formula	space group	method	volume [Å³/atom]	experiment
NaCuO	I4/mmm	HSE06 hybrid DFT	15.3	volume = 15.27 Å³/atom (diffraction)
Ba₂PdO₂Cl₂	I4/mmm	r2SCAN meta-GGA	20.8	-
full-Heusler Fe2NbGa	Fm-3m	r2SCAN meta-GGA	13.5	-
KOsO3	R-3	r2SCAN meta-GGA	14.8	-
CsAgCl₂	I-42d	r2SCAN meta-GGA	31.6	CsAgCl2 (Cmcm): volume = 29.84 Å³/atom (diffraction)
Gd₂CdGe₂	P4/mbm	r2SCAN meta-GGA	22.9	-
RbTlTe	Pnma	r²SCAN+rVV10	39.1	-
Pb₂PrI₇	P-1	r²SCAN+rVV10	45.0	-
Ti₃Fe₉Si₄	Pm-3m	DFT (PBE)	11.3	-
NiCrVO₆	Cm	r²SCAN+U	12.4	-
Ba2YIrO6	Fm-3m	r2SCAN meta-GGA	14.6	-
Cs₂Np₂O₇	C2/m	r2SCAN meta-GGA	19.4	-
TlOCl	R-3m	rev-vdW-DF2	19.3	-
TiMn2As	Cmcm	r2SCAN meta-GGA	14.2	-
La₂PtSi₂	Immm	r2SCAN meta-GGA	23.1	-
BaCdS₂	R-3m	r2SCAN meta-GGA	25.9	BaCdS2 (Pnma): volume = 26.38 Å³/atom (diffraction)
RbTlO₂	R-3m	HSE06 hybrid DFT	16.7	-
CsBi₂CuS₄	Cmc2₁	r²SCAN+rVV10	25.9	volume = 26.35 Å³/atom (diffraction)
CdVO3	R-3c	r2SCAN meta-GGA	10.6	CdVO3 (Pnma): volume = 13.39 Å³/atom (diffraction)
NaVF3	Cc	r²SCAN+U	13.3	-
BaHgBi	P63/mmc	r2SCAN meta-GGA	35.8	-
MgZr₂N	P-3m1	r²SCAN+rVV10	17.8	-
Na₃PrO₃	P6₃/mmc	r2SCAN meta-GGA	16.7	-
LiTaTeO₆	P-1	r2SCAN meta-GGA	11.4	-
Rb4N5(N3)I2	Pmm2	r²SCAN+rVV10	24.9	-
V(PO₄)Cl	C2/c	r²SCAN+U	13.7	-
hexagonal LiBH4	P63mc	r2SCAN meta-GGA	9.1	-
Au₂O(PO₄)	P-1	r²SCAN+rVV10	15.8	-
Ba₂V₅O₉	P4/mmm	DFT (PBE)	11.5	-
Li₂SrCdP₂	Pmc2₁	DFT (PBEsol)	19.7	-
Ba3Ca3TlBi2	P-62m	r²SCAN+rVV10	38.1	-
Hf4Zr5N9	I4/mmm	r2SCAN meta-GGA	11.9	-